Computed values

Experimentally, CdGeO3 (C2/c) has a volume of 13.41 Å³/atom (diffraction). With MACE-MPA-0 (machine-learned potential), we obtain for CdGeO₃ ilmenite (R3̄) a mean atomic volume of 11.8 Å^3/atom.